Computed values

When Mg3FeRu3Sb2TeO20 (Cmm2) is calculated with DFT-r2SCAN (remark: the magnetic order is undecided), the net magnetic moment μ is 0.1 μ_B/atom.

In the lab, MnFeCoGe (F-43m) shows a saturation moment per atom of 1.02 μB (polycrystal, 5 K, saturation magnetisation). When MnFeCoGe (F4̄3m, no. 216) is calculated with DFT-r2SCAN, the highest magnetic moment on any atom is 2.97 μB, the saturation magnetisation μ_0M_s is 1.03 T, the absolute spin polarisation at the Fermi level is 81 % and the energy of the lowest non-ferromagnetic order relative to the ferromagnetic state is 16 meV per magnetic atom.

When MnScO3 (P63cm) is measured, the ordered moment is 4 μB (hexagonal YMnO3 type, for Mn, approximate, neutron diffraction). We ran r²SCAN+U on MnScO₃ (P6₃cm, no. 185) and found that its highest magnetic moment on any atom is 3.24 μB, its saturation magnetisation μ_0M_s is 0.28 T and its energy of the lowest non-ferromagnetic order relative to the ferromagnetic state is -61 meV per magnetic atom.

We ran r²SCAN+rVV10 on CuC5 (Cmmm) and found that its net magnetic moment μ is 0.0 μ_B/atom.

We ran r²SCAN linear response on VSiO₃ (R3̄, no. 148) and found that its spin-wave velocity (linear response) is 90.5 km/s.

We ran r²SCAN+U on NaV₄O₈ (P1̄, no. 2) and found that its calculated density is 4.06 g/cm^3 and its energy above the lowest-energy combination of other phases is 43 meV/atom.

When CaMnTiN₃ (C2/m, no. 12) is calculated with DFT-r2SCAN, the volume is 12 Å^3/atom.

When KMnMoO4F (Pna21) is calculated with DFT-r2SCAN, the formation energy per atom is -2.4 eV/atom.

When a CuIn₄O₃(OH)₉(101̄) slab (P1, no. 1) is calculated with r²SCAN+rVV10, the surface energy is 0.9 J/m².

We ran DFT-r2SCAN on MnBe₃ (P4̄m2, no. 115) and found that its bulk modulus B is 115 GPa.

When PNF₂ (Cmc2₁, no. 36) is calculated with DFT-HSE06, the computed band gap is 7.7 eV.

When CuMnInO3 (R3m) is calculated with r²SCAN+U, the volume is 14 Å^3/atom.

When L11 PtAg (R-3m) is calculated with DFT-r2SCAN, the net magnetic moment μ is 0.0 μ_B/atom.

When Ba₃SeO₆ (R3̄, no. 148) is calculated with DFT-HSE06, the computed band gap is 4.7 eV.

When CsCr₂F₆ (Imma, no. 74) is calculated with DFT-r2SCAN, the volume is 16 Å^3/atom.

We ran DFT-r2SCAN on Mn₂Pd₂GaGe (P3̄m1, no. 164) and found that its formation energy per atom is -0.4 eV/atom.